DFT results

crystal	space group	system	theory	remark	result	measured
Pb2SSe	No. 166	+1.5% (0001) biaxial strain	GGA-PBE	without LO-TO splitting	highest zone-center phonon 177 cm-1	-
W3MoSe2Te6	Pm	-4.5% biaxial strain in the (001) plane	r2SCAN+D3(BJ)	-	volume 23 Å³/atom	-
Zn2HfSnO6	No. 146	+1% axial strain in the [11-20] direction	GGA-PBEsol	-	mean transverse strain -0.332 %	-
rutile MgF2	No. 136	-	PBE+U	-	volume 12 Å³/atom	volume 10.88 Å³/atom (diffraction)